crystal, space group, case, theory, result, expt.
orthorhombic FePt3Ni2, "Pmmm, No. 47", +0.5% biaxial strain in the (001) plane, EAM (force field), strain energy 0.533 meV per atom; average of the two in-plane principal stresses (tension taken as positive) 1.345 GPa, -
tetragonal ordered CdS0.5Se0.5, "P-4m2, No. 115", +1.2% shear strain between [100] and [001], PBE0@PBE, calculated lowest direct band-gap energy E_dir 2.364 eV, -
Ru2PtAg, P3m1, -, DFT-PBE, electronic DOS in a window of about ±0.4 eV centered on the Fermi energy 0.708 states/eV per atom, -
1T-NbSe2, -, -, rVV10, formation energy per atom -0.78 eV per atom, -
tetragonal LaYSc2O6, "I-42m, No. 121", +1% biaxial strain in the (110) plane, DFT (LDA), volume 12.3 Å^3/atom, -
orthorhombic W2TeO9, "Cmmm, No. 65", -, HSE06@PBE, calculated lowest direct band-gap energy E_dir 3.097 eV, -
Cu2O, Pn-3m, -, DFT-r2SCAN, volume 12.8 Å^3/atom, volume = 12.96 Å³/atom (diffraction)
cubic TiRuAgAl, "F-43m, No. 216", -, PET-OMAD-S (machine-learned potential), lowest ω_opt(Γ) (< 0 if imaginary) 130.9 cm-1, -